{"formula": "galena (lead monosulfide)", "xc": "GGA-PBEsol", "average volume per atom [Å³ per atom]": 25.7, "lab value": "volume 25.86 Å³/atom (120 K, diffraction)"}
{"formula": "TaTiPN", "sg": "I4̄m2, no. 119", "xc": "GGA-PBE", "mean density of states in a window of roughly ±0.4 eV centred on E_F [states/eV per atom]": 0.627}
{"formula": "Si₃C", "sg": "P4̄m2, no. 115", "case": "neutral interstitial silicon (Siᵢ), supercell size: 32 atoms", "xc": "r²SCAN", "mean density of states in a window of roughly ±0.4 eV centred on E_F [states/eV per atom]": 0.093}
{"formula": "ordered Ta₀.₅Nb₀.₅C (112̄0)", "sg": "P6̄m2, no. 187", "case": "5.5 Å thick layer", "xc": "PET-OMAD-S (machine-learned potential)", "surface energy per unit area [J m-2]": 2.21}
{"formula": "germanium(IV) selenide", "sg": "Fdd2, no. 43", "xc": "LDA", "remark": "doubtful: it includes the strain energy of another functional's geometry", "E_f [eV atom⁻¹]": -0.18, "lab value": "GeSe2 (phase not stated): formation enthalpy -93.2 kJ/mol (298.15 K)"}
{"formula": "chalcopyrite zinc germanium diphosphide (110)", "case": "3.9 Å thick layer", "xc": "r2SCAN+D3(BJ)", "remark": "doubtful: it includes the strain energy of another functional's geometry", "surface energy per unit area [J m-2]": 0.84}
{"formula": "InGaAlN₃ (010)", "sg": "Cm, no. 8", "case": "6.5 Å thick layer", "xc": "HSE06@PBE", "calculated min. direct gap [eV]": 2.525}
{"formula": "gallium orthotantalate (110)", "sg": "I4₁/amd, no. 141", "case": "6.8 Å thick layer", "xc": "HSE06@PBE", "electron affinity χ [eV]": 4.00}
{"formula": "ZrGeSi", "sg": "C2/c, no. 15", "xc": "GGA-PBE", "remark": "doubtful: it includes the strain energy of another functional's geometry", "E_f [eV atom⁻¹]": -0.54}
{"formula": "SnPb₂S₃ (001)", "sg": "Immm, no. 71", "case": "12.4 Å thick layer", "xc": "LDA", "electron affinity χ [eV]": 3.73}
{"formula": "sodium yttrium sulfide", "sg": "R3̄m, no. 166", "xc": "LDA", "directionally averaged hole effective mass (harmonic mean) [m0]": 0.525}
{"formula": "Li₂ZnGe", "sg": "F4̄3m, no. 216", "case": "indium-for-zinc substitution (In_{Zn}), 1/8 substitution", "xc": "GGA-PBEsol", "substitutional energy [eV]": 1.06}
{"formula": "ZrSnS₂Se₂", "sg": "P2/m, no. 10", "case": "phosphorus-for-selenium substitution (P_{Se}), doped with 12.5% phosphorus", "xc": "optB88-vdW", "mean density of states in a window of roughly ±0.4 eV centred on E_F [states/eV per atom]": 0.239}
{"formula": "Cs₂HI", "sg": "P4/mbm, no. 127", "xc": "GGA-PBE", "effective mass of electrons [m0]": 0.64}
{"formula": "ordered Ge₁.₅Si₁.₅N₄", "sg": "P6̄, no. 174", "case": "neutral interstitial germanium (Geᵢ), supercell size: 28 atoms, reference: pure elements", "xc": "GGA-PBEsol", "energy of formation [eV]": 4.98}
{"formula": "Cs₂Zn₂B₂AsP₃O₁₆", "sg": "P1, no. 1", "xc": "MACE-MPA-0 (machine-learned potential)", "E_f [eV atom⁻¹]": -2.25}
{"formula": "Y₂FeCo₃B₄", "sg": "C222, no. 21", "xc": "MACE-MPA-0 (machine-learned potential)", "bulk modulus B_0 [GPa]": 147}
{"formula": "ordered Sn₀.₅Si₀.₅O₂ (010)", "sg": "Pc, no. 7", "case": "16.0 Å thick layer", "xc": "GGA-PBEsol", "surface energy per unit area [J m-2]": 0.73}
{"formula": "W₃Pd₃SiGe₂", "sg": "P6̄, no. 174", "xc": "PET-OMat-S (machine-learned potential)", "average volume per atom [Å³ per atom]": 15.2}
{"formula": "khatyrkite (Al₂Cu)", "case": "(101) surface, 5.7 Å thick layer", "xc": "EAM (force field)", "surface energy per unit area [J m-2]": 1.22}
{"formula": "ordered Ge₀.₅SiSn₀.₅C", "sg": "P3m1, no. 156", "case": "gallium-for-germanium substitution (Ga_{Ge}), 1/4 substitution", "xc": "WC", "remark": "doubtful: it includes the strain energy of another functional's geometry", "substitutional energy [eV]": -0.05}
{"formula": "vanadium(IV) sulfide", "sg": "P3̄m1, no. 164", "case": "sheet, layer count 3", "xc": "r²SCAN", "mean density of states in a window of roughly ±0.2 eV centred on E_F [states/eV per atom]": 0.670}
{"formula": "ordered Mo₀.₇₅W₀.₂₅SSe", "sg": "R3m, no. 160", "case": "bromine-for-selenium substitution (Br_{Se}) (next to 3 Mo), 1/8 substitution", "xc": "r2SCAN+D3(BJ)", "lattice parameter a [angstrom]": 6.478, "unit cell dimension c [angstrom]": 18.96, "average distance from the impurity site to the 3 nearest atoms [angstrom]": 2.654, "atomic volume change ΔΩ/Ω_0 [%]": 0.374}
{"formula": "ordered ZnS₀.₇₅Se₀.₂₅ (010)", "sg": "Cm, no. 8", "case": "5.8 Å thick layer", "xc": "LDA", "electron affinity χ [eV]": 3.59}